DFT results

CdZn4Te5 [R3m], (11-20) surface, 8.7 Å film / GGA-PBEsol / computed bandgap energy 1.71 eV
B1 lithium chloride(1 1 0) surface, 10.7 Å film / PBE+D3 / computed bandgap energy 5.20 eV; vs experimental value: bulk LiCl (rock-salt, Fm-3m): band gap 9.5 eV (approximate)
zinc metastannate(1 0 0) surface [No. 12], 18.9 Å film / HSE06@PBE / computed bandgap energy 2.29 eV; vs experimental value: ZnSnO3 (phase not stated): band gap 3.5 eV (1e+20 carriers per cm³)
SiO2 [P6222] / HSE06@PBE / computed bandgap energy 7.49 eV; vs experimental value: SiO2 (phase not stated): band gap 9.0 eV (300 K)
4H-germanium(0001) surface, 13.2 Å film, hydrogen-capped / GGA-PBEsol / computed bandgap energy 0.20 eV
W$_2$MoS$_6$ [No. 8] / GLLB-SC / computed bandgap energy 1.32 eV
Si$_3$C(11-20) surface [No. 160], 6.8 Å film / GGA-PBE / computed bandgap energy 0.00 eV
InAlO$_3$ [No. 155] / MS2 / computed bandgap energy 2.80 eV
AgInSe2 [P3m1], (11-20) surface, 4.3 Å film / GGA-PBEsol / computed bandgap energy 1.75 eV; vs experimental value: bulk AgInSe2 (chalcopyrite, I-42d): band gap 1.24 eV
ordered PbS$_{0.75}$Se$_{0.25}$ [No. 166] / SCAN / computed bandgap energy 0.70 eV
delafossite silver indium oxide / PBE+D3(BJ) / computed bandgap energy 0.22 eV; vs experimental value: band gap 2.1 eV (3-layer polytype, powder, diffuse reflectance)
Nb$_2$CP(11-20) surface [No. 194], 4.9 Å film / GGA-PBEsol / computed bandgap energy 0.00 eV
rocksalt yttrium nitride(0 0 1) surface [No. 225], 17.2 Å film / PW91 / computed bandgap energy 0.21 eV; vs experimental value: bulk YN (Fm-3m): band gap 1.5 eV
β-InGaO$_3$ / HSE / computed bandgap energy 3.47 eV; vs experimental value: band gap 3.3 eV (β-Ga2O3 type, approximate)
CaMgF$_4$(0 1 0) surface [No. 65], 7.1 Å film / HSE06@PBE / computed bandgap energy 8.18 eV
Fe$_4$Sb$_3$AsS$_4$ [No. 1] / GGA-PBE / computed bandgap energy 0.57 eV